DFT results

## HfMg$_{3}$Pd$_{4}$ (P4/mmm)
DFT-r2SCAN results
electronic DOS in a window of about ±0.2 eV centered on the Fermi energy: 0.462 states/eV per atom

## Hg2ZnO3 (Cmc21), (100) surface, 5.3 Å film
EV93 results
IP: 4.6 eV

## Mo$_{2}$PdV$_{3}$(1 0 1) (P4/mmm), 8.7 Å thick film
DFT-PBEsol results
electronic DOS in a window of about ±0.2 eV centered on the Fermi energy: 0.904 states/eV per atom
spin polarization near the Fermi level: 9.35 %
highest spin moment of any atom: 1.244 Bohr magnetons

## Cu$_{2}$Pt$_{9}$Ta (P4/mmm), neutral vacant platinum site (Va$_\text{Pt}$) (site 1 of 4), 24-atom simulation cell
DFT-PBEsol results
electronic DOS in a window of about ±0.4 eV centered on the Fermi energy: 0.872 states/eV per atom

## SrCaCu2P2 (P-3m1), (11-20) surface, 8.0 Å film
r²SCAN+rVV10 results
E$_{surf}$: 1.2 J m-2

## AuGeZr$_{4}$ (P4/mcc), silicon replacing germanium (Si$_\text{Ge}$), 1 of 4 replaced
DFT-PBEsol results
electronic DOS in a window of about ±0.4 eV centered on the Fermi energy: 0.953 states/eV per atom

## Co$_{4}$Ir$_{3}$ (P$\bar{1}$)
DFT-PBEsol results
computed E$_{g}$: 0.0 eV

## AsNb$_{2}$P (C2), neutral vacant niobium site (Va$_\text{Nb}$) (site 2 of 4), 36-atom simulation cell
DFT-HSE06 results
computed HOMO-LUMO gap: 0.000 eV

## MoS$_{5}$Te$_{3}$W$_{3}$ (Pm), neutral vacant sulfur site (Va$_\text{S}$) (site 2 of 5), 24-atom simulation cell
DFT (LDA) results
total spin moment m$_{s}$ of the cell: 0.056 Bohr magnetons
highest spin moment of any atom: 0.019 Bohr magnetons

## Al$_{6}$IrNi$_{3}$Pt$_{2}$ (P4mm), neutral vacant nickel site (Va$_\text{Ni}$) (next to 8 Al), 48-atom simulation cell
DFT-r2SCAN results
avg. 1NN radial relaxation around the defect (+ outward, − inward): -0.070 angstrom
maximum change in position of a host atom: 0.269 angstrom

## BC$_{3}$Hf$_{4}$ (Pm$\bar{3}$m), neutral vacant hafnium site (Va$_\text{Hf}$) (next to 6 C), 32 atoms per supercell, pure elements as reference
DFT-r2SCAN results
formation energy: 10.1 eV

## Al$_{2}$GaIn$_{4}$N$_{7}$ (Cm), lead replacing indium (Pb$_\text{In}$) (site 1 of 4), 1 of 8 replaced
DFT-HSE06 results
remark: doubtful: it includes the strain energy of another functional's geometry
energy of substitution: 2.7 eV

## As$_{2}$SSc$_{8}$Se$_{5}$ (Immm)
PET-OMAD-S (machine-learned potential) results
enthalpy of formation: -1.7 eV per atom

## InTi$_{3}$ (Pm$\bar{3}$n), neutral titanium-on-indium antisite (Ti$_\text{In}$), 32-atom simulation cell
DFT-r2SCAN results
electronic DOS in a window of about ±0.4 eV centered on the Fermi energy: 1.300 states/eV per atom

## AlGaN$_{3}$Sc (P3m1), titanium replacing scandium (Ti$_\text{Sc}$), 1 of 4 replaced
DFT-r2SCAN results
remark: doubtful: the moment doesn't fit the electron count, so bands are partly filled on this k-mesh
total spin moment m$_{s}$ of the cell: 0.838 Bohr magnetons
highest spin moment of any atom: 0.497 Bohr magnetons

## Ag$_{3}$Ba$_{5}$ (Fmmm)
DFT-r2SCAN results
electronic DOS in a window of about ±0.4 eV centered on the Fermi energy: 0.976 states/eV per atom

## Cl$_{6}$Na$_{2}$PbSr (R3), neutral sodium-on-strontium antisite (Na$_\text{Sr}$), 40-atom simulation cell
DFT-PBEsol results
computed widest band gap in the vicinity of the Fermi level: 4.169 eV
computed HOMO-LUMO gap: 0.000 eV

## LaSbP2 (Cm), (010) surface, 7.9 Å film
DFT-PBEsol results
IP: 4.4 eV

## LuO2 (C2/m), Sc substituting for Lu, 1 in 8
DFT-r2SCAN results
energy of substitution: 0.3 eV

## Ta2S3, (110) film, about 11 Å thick, with Mo for the outermost Ta
DFT-r2SCAN results
net magnetization: 0.0 μ_B/atom

## CrCuO$_{3}$SSr$_{2}$(1 0 0) (P4/nmm), 5.8 Å thick film
DFT-HSE06 results
net magnetization: 0.4 μ_B/atom

## B19 IrW(1 1 0), 3.5 Å thick film
PET-MAD-S 1.6 (machine-learned potential) results
E$_{surf}$: 3.4 J m-2

## gold (C2/m)
HISS+SOC results
computed E$_{g}$: 0.0 eV
experiment: Au (Fm-3m): band gap 0 eV (a metal, no gap)

## NaSe (P63/mmc), (11-20) surface, 4.7 Å film
GW (G₀W₀@r²SCAN) results
computed E$_{g}$: 3.8 eV